First-principles data

CoNiGeSi [Pmm2], +1.6% uniaxial strain along [001] by DFT-PBEsol => V/N 12 Å3/atom
Cu2TlS2 [I4/mmm] by revPBE => computed Eg 0.0 eV
Sr2ZrVO6 [P4/mmm], +1.5% biaxial strain in the (001) plane by DFT-PBEsol (remark: doubtful: it includes the strain energy of another functional's geometry) => strain energy 14.02 meV/atom
TiTaNbN3 [C2] by DFT-r2SCAN => electronic DOS in a window of about ±0.4 eV centered on the Fermi energy 0.396 states/eV per atom
SmCuSn [P6_3mc] by DFT-PBEsol => spin polarisation near the Fermi level 83.03 %, maximum site-projected spin moment 5.344 μ_B
rock-salt CsCl [Fm-3m] by DFT-r2SCAN => V/N 43 Å3/atom [measured: volume 43.24 Å³/atom (diffraction)]
Zr4Nb2C3N3 [P-3m1], +3.6% [11-20] uniaxial strain, lateral dimensions fixed by DFT-PBE => electronic DOS in a window of about ±0.4 eV centered on the Fermi energy 0.303 states/eV per atom
Sn2SeTe [P4/mmm], at 1.5 gigapascals by PET-OMat-S (machine-learned potential) => G_VRH 21.29 GPa, Young's modulus (Voigt–Reuss–Hill average) 56.10 GPa, C11 80.41 GPa, C12 61.74 GPa, C13 12.33 GPa, C33 127.9 GPa
WMoTe4, sheet by RPBE => average electron effective mass 0.41 m_0
GeBiSb3S7 [P3m1] by DFT (LDA) => average electron effective mass 0.20 m_0
Ga4SbAs2P [P-42m], +2% biaxial strain in the (001) plane by GFN1-xTB (tight binding) => strain energy 4.811 meV/atom, mean in-plane normal stress in the tension-positive convention 1.509 GPa
InS, sheet by DFT-PBE (remark: without LO-TO splitting) => highest-frequency Γ mode without LO–TO splitting 284 cm-1
HfSi2C2Sn [Imm2] by DFT-r2SCAN => density 7.031 g/cm^3, mean nearest-neighbour (NN) spacing 2.114 angstrom, unit cell dimension a 3.111 angstrom, length of lattice vector b 10.97 angstrom, unit-cell parameter c 5.221 angstrom, ⟨d⟩ from the Hf site to its 2 NNs 2.375 angstrom
Sc2AlP3 [P-6m2], at 5 gigapascals by RPBE => computed Eg 0.0 eV
zinc blende SiGe by r²SCAN+rVV10 (remark: doubtful: it includes the strain energy of another functional's geometry) => formation energy from the elements 0.0 eV atom⁻¹
NaAgTa2O6 [R3] by DFT-PBE => formation energy from the elements -2.4 eV atom⁻¹
Cd2Fe2OF6 [Fd-3m] by DFT-r2SCAN => magnetization M 0.0 μB per atom
Ni3Sn2Sb2 [Cm] by SevenNet-0 (machine-learned potential) => G_VRH 16.68 GPa, Young's modulus (Voigt–Reuss–Hill average) 47.08 GPa
LaTiAl2O6 [P4/mmm] by DFT-PBEsol (remark: doubtful: it includes the strain energy of another functional's geometry) => formation energy from the elements -2.9 eV atom⁻¹
MgH2 [Imma], starting from the Imma phase by DFT (LDA) => total energy with respect to the rutile-type structure 150.2 meV/atom
CsCl-type LaMg by DFT-PBEsol (remark: without LO-TO splitting) => highest-frequency Γ mode without LO–TO splitting 204 cm-1
Sc2GaAl2N5 [Imm2] by SevenNet-0 (machine-learned potential) => formation energy from the elements -1.3 eV atom⁻¹
Hf4C3N [Pm-3m] by DFT-PBE => unit cell dimension a 4.619 angstrom, density 12.87 g/cm^3, mean nearest-neighbour (NN) spacing 2.310 angstrom
Sr2HfZrO6 [P4mm] by HSE06@PBE => computed Eg 5.4 eV
ZrSe2 [P42/nmc] by DFT-r2SCAN (remark: doubtful: it includes the strain energy of another functional's geometry) => formation energy from the elements -1.3 eV atom⁻¹
NiPS3 [C2/m], shear strain of +1.8% between the [010] and [001] directions by optB88-vdW => magnetization M 0.0 μB per atom
L10 NiPt by SevenNet-0 (machine-learned potential) => C44 98.21 GPa, ν_VRH 0.364, aggregate compressional wave velocity VP 4.594 km s⁻¹, S-wave velocity of the polycrystalline material 2.123 km s⁻¹, elastic Debye temperature θD 299.8 K
double perovskite Cs2AgAsBr6 by DFT-PBE => V/N 34 Å3/atom
RbCuTe [P4/nmm], +0.5% biaxial strain in the (001) plane by DFT-PBE (remark: without LO-TO splitting) => highest-frequency Γ mode without LO–TO splitting 114 cm-1
HfTa3C4 [C2/m], -1% biaxial strain in the (100) plane by PET-OMat-S (machine-learned potential) => V/N 11 Å3/atom
Y2InN3 [P-3m1] by DFT-PBEsol (remark: doubtful) => mh* (harmonic average over directions) 0.552 m_0
LuTiAl2O6 [P4/mmm], at 6 GPa by PET-OMat-S (machine-learned potential) => V/N 9 Å3/atom